{"compound": "ScGaN₂", "space_group": "R3m", "system": "cell parameters taken from ScInN₂", "method": "DFT (PBEsol)", "calculated minimum direct band gap [eV]": 1.272}
{"compound": "chalcopyrite AgInSe₂", "space_group": "I-42d", "method": "DFT (PBEsol)", "remark": "without LO-TO splitting", "highest Γ-point phonon frequency [cm-1]": 203, "expt.": "highest zone-centre phonon 219 cm⁻¹ (single crystal, polarised far-infrared reflectivity at room temperature)"}
{"compound": "SrVO₂Se", "space_group": "P4/mmm", "method": "PW91", "electronic DOS in a window of about ±0.2 eV centered on the Fermi energy [states/eV per atom]": 0.460}
{"compound": "Al₅BN₆", "space_group": "R3", "system": "uniaxially strained by -1.2% along [0001]", "method": "HSE06@PBE", "calculated minimum direct band gap [eV]": 5.785}
{"compound": "Ag₅AsBr₂", "space_group": "R-3m", "method": "DFT (r2SCAN)", "calculated E_g [eV]": 0.00}
{"compound": "LiCdH₂", "space_group": "P4/mmm", "system": "at a pressure of 2.5 GPa", "method": "vdW-DF-cx", "calculated E_g [eV]": 0.00}
{"compound": "TaIr₂Ag", "space_group": "Fm-3m", "method": "DFT (PBE)", "Fermi-surface average of v_F [10⁵ m/s]": 4.252}
{"compound": "YAlN2", "space_group": "R-3m", "method": "AM05", "direction-averaged hole mass m_h (harmonic mean) [m0]": 0.438, "polycrystalline shear modulus in the Voigt-Reuss-Hill approximation [GPa]": 107.6, "Young's modulus (Voigt–Reuss–Hill average) [GPa]": 272.6, "C11 [GPa]": 349.7, "C12 [GPa]": 130.2}
{"compound": "Au₃Cu₂Ag₃", "space_group": "P-4m2", "system": "(001) in-plane biaxial strain of -3%", "method": "EAM (force field)", "strain energy [meV/atom]": 11.46, "avg. in-plane stress (+ = tension) [GPa]": -4.161}
{"compound": "Fe₂PdPtNi₄", "space_group": "Pmm2", "method": "EAM (force field)", "remark": "without LO-TO splitting", "highest Γ-point phonon frequency [cm-1]": 287}
{"compound": "InGa3N4", "space_group": "Cm", "system": "+1.5% biaxial strain in the (100) plane", "method": "DFT (PBEsol)", "strain energy [meV/atom]": 6.007, "avg. in-plane stress (+ = tension) [GPa]": 5.067}
{"compound": "W₃NbS₄Te₄", "space_group": "Pm", "method": "r2SCAN+D3(BJ)", "average volume per atom [Å³/atom]": 22.5}
{"compound": "BaSr₂Ru₃O₉", "space_group": "P4/mmm", "system": "(100)-plane biaxial strain: +1.6%, cell clamped out of plane", "method": "DFT (PBEsol)", "net spin moment [μB/atom]": 0.35}
{"compound": "Ti₄CN₃", "space_group": "Pmmm", "system": "(001)-plane biaxial strain: +4.5%, cell clamped out of plane", "method": "DFT (PBE)", "electronic DOS in a window of about ±0.2 eV centered on the Fermi energy [states/eV per atom]": 0.417}
{"compound": "Al₂SeS", "system": "sheet, biaxially strained in plane by +2%", "method": "optB88-vdW", "direction-averaged hole mass m_h (harmonic mean) [m0]": 2.658, "strain energy [meV/atom]": 7.122, "mean in-plane stress (σ_xx + σ_yy)/2 (negative in compression) [N/m]": 1.804}
{"compound": "Nb₃Zr₂N₅", "space_group": "R-3m", "method": "DFT (LDA)", "crystal density [g cm⁻³]": 8.156, "average nearest-neighbor distance ⟨d_NN⟩ [Å]": 2.202, "cell parameter a [Å]": 3.134, "c-axis lattice parameter [Å]": 38.15, "average Nb-site bond length (6 nearest neighbors) [Å]": 2.194}
{"compound": "In₄SbP₃", "space_group": "P-43m", "system": "(001) in-plane biaxial strain of +4.5%", "method": "GFN1-xTB (tight binding)", "average volume per atom [Å³/atom]": 28.9}
{"compound": "W7Re", "space_group": "P-4m2", "method": "PET-MAD-S 1.6 (machine-learned potential)", "heat of formation [eV per atom]": 0.10}
{"compound": "LiHg", "space_group": "P-6m2", "method": "DFT (PBE)", "electronic DOS in a window of about ±0.2 eV centered on the Fermi energy [states/eV per atom]": 0.431, "Fermi-surface average of v_F [10⁵ m/s]": 9.228}
{"compound": "Hf3ZrNb2N6", "space_group": "P3m1", "system": "-1% biaxial strain in the (0001) plane", "method": "PET-MAD-S 1.6 (machine-learned potential)", "average volume per atom [Å³/atom]": 11.4}
{"compound": "Ga₅As₃Sb₂", "space_group": "R3m", "system": "(0001) in-plane biaxial strain of -0.5%", "method": "SevenNet-0 (machine-learned potential)", "strain energy [meV/atom]": 0.328, "avg. in-plane stress (+ = tension) [GPa]": -0.412}
{"compound": "rock salt PbTe", "system": "(110) in-plane biaxial strain of -1%", "method": "DFT (PBE)", "remark": "without LO-TO splitting", "highest Γ-point phonon frequency [cm-1]": 41, "expt.": "unstrained PbTe (rocksalt, Fm-3m): highest zone-centre phonon 25.81 cm⁻¹ (single crystal, 100 K, inelastic neutron scattering)"}
{"compound": "ScInGa₂O₆", "space_group": "R3", "system": "(0001) in-plane biaxial strain of -0.75%", "method": "DFT (r2SCAN)", "cell parameter a [Å]": 5.186, "c-axis lattice parameter [Å]": 13.90, "crystal density [g cm⁻³]": 6.081, "average nearest-neighbor distance ⟨d_NN⟩ [Å]": 1.966, "minimum first-shell distance around In [Å]": 2.105, "longest center-to-vertex distance in the In coordination polyhedron [Å]": 2.246}
{"compound": "Ca₃PbO", "space_group": "Pm-3m", "system": "cell parameters taken from Ba₃PbO", "method": "DFT (PBEsol)", "remark": "doubtful", "polycrystalline shear modulus in the Voigt-Reuss-Hill approximation [GPa]": 12.22, "Young's modulus (Voigt–Reuss–Hill average) [GPa]": 22.64, "C11 [GPa]": 12.05, "C12 [GPa]": 3.84, "C44 [GPa]": 24.33, "ν (Hill average)": -0.074}